With r²SCAN, we obtain for the Co-Ag-Cu compound Co₂AgCu (Cm, No. 8) an E_f of 0.21 eV/atom.
Calculations on the yttrium scandium indium arsenide YSc₂InAs (P4/mmm, No. 123) with SevenNet-0 (machine-learned potential) yield an E_f of -0.49 eV/atom.
Calculations on the strontium zinc oxide Sr₃ZnO₄ (Amm2, No. 38) with HSE06 (remark: doubtful: two programs disagree under PBEsol) yield an E_f of -2.29 eV/atom.
With r²SCAN, we obtain for the calcium tin nitride Ca₂SnN₂ (C2/m, No. 12) an E_f of -0.67 eV/atom.
Calculations on AgCdSbSe₂ (P2₁/m, No. 11) with MS-PBEl yield an E_f of -0.08 eV/atom.
With r²SCAN, we obtain for the calcium silver bismuth telluride Ca₂AgBiTe₄ (P2/m, No. 10) an E_f of -0.96 eV/atom.
With r²SCAN, we obtain for cubic titanium disulfide an E_f of -1.50 eV/atom. In the lab, TiS2 (P-3m1) shows a formation enthalpy of -407 kJ/mol (powder, thermochemical tables of Kubaschewski et al.).
Calculations on A15 Cr₃Pt with PBEsol yield an E_f of -0.03 eV/atom.
Calculations on the Ba-Co-Au compound Ba₂CoAu (R3m, No. 160) with PBEsol yield an E_f of -0.11 eV/atom.
Calculations on CoMn (Pnma) with r²SCAN+rVV10 yield an E_f of 0.31 eV/atom.
With r²SCAN, we obtain for Zn4P (Pm-3m) an E_f of 0.48 eV/atom.
Calculations on Pd2AuTe6 (P-31m) (P-31m order with 33% unlike pairs) with WC (remark: doubtful: it includes the strain energy of another functional's geometry) yield an E_f of -0.27 eV/atom.
Calculations on LiSiNO (Pmmn, No. 59) with r²SCAN yield an E_f of -1.85 eV/atom.
With TPSS, we obtain for the potassium calcium bromide K₂CaBr₄ (I4/mmm, No. 139) an E_f of -1.97 eV/atom.
With MACE-MPA-0 (machine-learned potential), we obtain for Ag2GeSiTe4 (Aem2) an E_f of -0.04 eV/atom.
Calculations on V₂Se₃SH₂ (Cm, No. 8) with rev-vdW-DF2 yield an E_f of -0.61 eV/atom.
With r²SCAN, we obtain for PbCdSe2 (P4/mmm) an E_f of -0.26 eV/atom.
Calculations on WNbSeTe₃ (P3m1, No. 156) with rev-vdW-DF2 yield an E_f of -0.32 eV/atom.
Calculations on Fe2Ir4Pt3 (C2/m) with HSE06 (remark: not the ground state; doubtful: it includes the strain energy of another functional's geometry) yield an E_f of -0.13 eV/atom.
Calculations on B₅PAs₂Sb₂ (Imm2, No. 44) with mBEEF yield an E_f of 0.07 eV/atom.
Calculations on the In-Y-Zn compound InYZn (P-62m, No. 189) with HSE06 (remark: doubtful: it includes the strain energy of another functional's geometry) yield an E_f of -0.53 eV/atom.
With r²SCAN, we obtain for the strontium iron oxide SrFe₂O₆ (P-31m, No. 162) (remark: not the ground state) an E_f of -1.75 eV/atom.
With r²SCAN, we obtain for the Mg-Ag compound Mg₅Ag₃ (Cmmm, No. 65) an E_f of -0.16 eV/atom.
Calculations on the Mg-Cd-Hf-Pt compound Mg₃CdHf₄Pt₆ (Pm, No. 6) with MS1 (remark: doubtful: it includes the strain energy of another functional's geometry) yield an E_f of -0.89 eV/atom.
With r²SCAN, we obtain for CdPb₄Se₃Te₂ (Cm, No. 8) an E_f of -0.58 eV/atom.
With LDA, we obtain for InSc₃STe₅ (Cm, No. 8) (remark: doubtful: it includes the strain energy of another functional's geometry) an E_f of -1.04 eV/atom.
Calculations on the magnesium silver aluminum selenide Mg₂AgAlSe₄ (I-42m, No. 121) with r²SCAN yield an E_f of -1.11 eV/atom.
With rVV10, we obtain for C₁₁H₁₅CuCl₂N₂O₂ (P1, No. 1) (remark: doubtful: the cell isn't fully relaxed) an E_f of -0.28 eV/atom.
Calculations on SnCdSSe (Pmmn, No. 59) with PET-OMat-S (machine-learned potential) yield an E_f of -0.45 eV/atom.
Calculations on Mo7Co6 (R-3m) with GAM yield an E_f of 0.13 eV/atom.
With HSE06, we obtain for the Ag-Sn-Bi compound AgSnBi (Cm, No. 8) (remark: doubtful: it includes the strain energy of another functional's geometry) an E_f of 0.09 eV/atom.
Calculations on Sn₃Si₃C₄Ge₂ (Cm, No. 8) with LDA (remark: doubtful: it includes the strain energy of another functional's geometry) yield an E_f of 0.58 eV/atom.